compound & symmetry & case & measured & theory & remark & result \\
\hline
CuAsS & P-3m1, #164 & - & - & r2SCAN meta-GGA & without LO-TO splitting & highest-frequency Γ mode without LO–TO splitting 364 1/cm \\
HfLiZn intermetallic & P-6m2, #187 & - & - & DFT (PBEsol) & - & bulk resistivity × MFP, directional mean 11.92 10⁻¹⁶ Ω m²; (ρλ)_ab 25.42 10⁻¹⁶ Ω m²; ρ_0 × λ (∥ c) 5.782 10⁻¹⁶ Ω m²; Poisson's ratio (Hill) 0.264; aggregate compressional wave velocity V_P 3.929 km/s; transverse acoustic velocity v_T in polycrystalline form 2.224 km/s \\
Zn2SnSiSbAs3 & P1 & - & - & HISS+SOC & - & mean atomic volume 24.5 Å³ per atom \\
BP & R-3m, #166 & - & BP (F-43m): band gap = 2.0 eV (300 K) & vdW-DF3-opt2 & - & calculated band gap E_g 0.82 eV \\
hafnium zirconium niobium nitride (Hf2Zr3NbN6) & P-62m, #189 & - & - & SCAN & - & N(E) within ~0.4 eV of E_F 0.309 states/eV per atom \\
Ge2Ga2Se5 & R3m & - & - & DFT-LDA & doubtful: it includes the strain energy of another functional's geometry & formation energy from the elements -0.31 eV per atom \\
AlInNi2Pt2Ti2 & P-4m2, #115 & - & - & r2SCAN meta-GGA & - & formation energy from the elements -0.72 eV per atom \\
BNbO4 & F-43m, #216 & - & - & HSEsol & - & calculated band gap E_g 6.03 eV \\
Ni3Ga intermetallic & Pm-3m, #221 & - & - & PBEsol+DMFT & - & maximum long-time d-shell magnetic moment in the paramagnetic phase 0.166 Bohr magnetons; instantaneous d-shell moment (maximum over sites) 1.012 Bohr magnetons; quasiparticle mass renormalization 1.721 \\
Mg4NiRh intermetallic & Cmmm, #65 & under biaxial strain of -2% in the (010) plane & - & PET-OMat-S (machine-learned potential) & - & mean atomic volume 16.5 Å³ per atom \\
AgSbSe2S & Cmc21, #36 & - & - & MACE-MPA-0 (machine-learned potential) & - & mean atomic volume 24.8 Å³ per atom \\
LuSbI6 & C2, #5 & under biaxial strain of -1% in the (001) plane & - & HSE06+D3(BJ) & without LO-TO splitting & highest-frequency Γ mode without LO–TO splitting 170 1/cm \\
Sr2Au3Sn intermetallic & R-3m, #166 & - & - & vdW-DF2 & - & formation energy from the elements -0.66 eV per atom \\
WCu4 intermetallic & I4/mmm, #139 & - & - & LAK & doubtful & N(E) within ~0.2 eV of E_F 0.423 states/eV per atom \\
cubic FeBaO3 & Pm-3m, #221 & under biaxial strain of +2.4% in the (111) plane & - & PET-OMat-S (machine-learned potential) & - & strain energy 11.43 meV atom⁻¹; avg. in-plane stress (+ = tension) 5.538 GPa \\
V3Ni2 intermetallic & I4/mmm, #139 & - & - & DFT (PBEsol) & - & formation energy from the elements -0.17 eV per atom \\
Al4InSb4P & Cm, #8 & - & - & PBEsol+D3(BJ) & - & mean atomic volume 27.6 Å³ per atom \\
IrPdCuGa intermetallic & F-43m, #216 & - & - & PET-OMat-S (machine-learned potential) & - & mean atomic volume 13.9 Å³ per atom \\
silver germanide (Ag5Ge) & C2/m, #12 & - & - & HSE06 hybrid DFT & - & mean atomic volume 17.7 Å³ per atom \\
HfTi3P4 & Pm-3m & - & - & r2SCAN meta-GGA & - & mass density 5.710 g cm⁻³; mean nearest-neighbour (NN) spacing 2.531 Å; unit-cell parameter a 5.062 Å; ⟨d⟩ from the Ti site to its 6 NNs 2.531 Å \\
francium osmium fluoride (FrOsF6) & R-3m, #166 & under biaxial strain of -1% in the (10-10) plane & - & HSE06 hybrid DFT & without LO-TO splitting & highest-frequency Γ mode without LO–TO splitting 693 1/cm \\
In3P2As & P63mc, #186 & - & - & r²SCAN+D3(BJ) & - & calculated minimum vertical band gap 0.657 eV \\
magnesium lanthanum mercury phosphide (Mg2LaHgP3) & P63/mmc, #194 & under uniaxial strain of +1.2% in the [11-20] direction & - & CHGNet 0.3.0 (machine-learned potential) & - & strain energy 0.483 meV atom⁻¹; σ_uniaxial (tensile > 0) 0.569 GPa \\
barium calcium selenide (Ba4CaSe5) & R-3m, #166 & - & - & optB88-vdW & without LO-TO splitting & highest-frequency Γ mode without LO–TO splitting 213 1/cm \\
titanium hafnium oxide (TiHfO4) & I41/a, #88 & - & - & DFT (PBEsol) & - & lowest zone-centre optic mode frequency (negative when imaginary) 127.2 1/cm \\
cesium rubidium lithium selenide (CsRbLi2Se2) & P4mm, #99 & - & - & DFT (PBEsol) & - & calculated band gap E_g 2.35 eV \\
Pt5Al intermetallic & P-62m, #189 & in the Pt5In lattice & - & HSE06 hybrid DFT & without LO-TO splitting & highest-frequency Γ mode without LO–TO splitting 164 1/cm \\
TaSi4C5 & P3m1, #156 & - & - & PET-OMat-S (machine-learned potential) & doubtful: the cell is unstable against strain in DFT & compression modulus 201 GPa \\
scandium rhodium platinum boride (ScRh2PtB) & P4/mmm, #123 & - & - & HSE06 hybrid DFT & - & mean atomic volume 13.9 Å³ per atom \\
scandium aluminum nitride (ScAl3N4) & Amm2, #38 & under uniaxial strain of -1.6% in the [010] direction & - & WC & - & calculated minimum vertical band gap 3.096 eV \\
TaZrCGe & P-6m2 & - & - & HSE06 hybrid DFT & - & formation energy from the elements -0.77 eV per atom \\
VIrSn intermetallic & F-43m, #216 & - & - & PET-OMat-S (machine-learned potential) & - & VRH shear modulus G 32.70 GPa; E_Hill 91.31 GPa; elastic constant C11 202.2 GPa; elastic constant C12 119.0 GPa; elastic constant C44 27.80 GPa; Poisson's ratio (Hill) 0.396 \\